DFT results

Within DFT-PBE, Sn2Pb3Si3 in Pm is found to have a volume of 31.8 Å³/atom. Within RPBE, monoclinic Co2PtPbO4 in P2/m (remark: doubtful: it includes the strain energy of another functional's geometry) is found to have an energy of formation of -0.67 eV/atom. orthorhombic Ta3Hf4 in Imm2 was studied in AM05, where its volume equals 19.8 Å³/atom. A sheet of Hf2S3Se (+3% uniaxial strain in its plane, at right angles to a shortest lattice vector, other dimensions held) was studied in RPBE, where its calculated smallest direct gap equals 1.211 eV. Within PET-OMat-S (machine-learned potential), a 2D slab of ordered PbSnI3.5Br0.5 (+4% in-plane biaxial strain) is found to have an energy relative to the unstrained cell of 10.63 meV/atom and a mean in-plane stress, positive in tension of 0.645 N/m. Within PBE+D3, tetragonal LiOH in P4/nmm (under uniaxial strain of +1.5% in the [100] direction) is found to have a volume of 8.5 Å³/atom. In experiments on unstrained LiOH (P4/nmm), the volume is 9.08 Å³/atom (diffraction). Within DFT-PBE, hexagonal W4TaC5 in P-6m2 (biaxial ε_∥ = +4.5%, (0001) plane) is found to have a density of states within about 0.2 eV of the Fermi level of 0.288 states/eV per atom. rock-salt SnP in Fm-3m (under uniaxial strain of +4.5% in the [001] direction) was studied in SCAN, where its volume equals 22.1 Å³/atom. trigonal Al2Co in P-3m1 was studied in DFT-r2SCAN, where its lowest optical phonon at the zone centre (negative if imaginary) equals 177.9 cm⁻¹. tetragonal RhNa4O4 in I4/m was studied in MACE-MPA-0 (machine-learned potential) (remark: without LO-TO splitting), where its top optical phonon equals 600 cm-1. Zr4CAs4 in I4/mmm was studied in DFT-PBEsol, where its lattice constant a equals 4.614 Å, its lattice constant c equals 21.76 Å, its density equals 4.851 g/cm³ and its mean distance to the nearest neighbour equals 2.504 Å. Within PET-OMat-S (machine-learned potential), tetragonal Th3Ge2 in P4/mbm ((001) biaxial strain, ε_∥ = -2.25%, ε_⊥ = 0) is found to have a lowest optical phonon at the zone centre (negative if imaginary) of 61.32 cm⁻¹.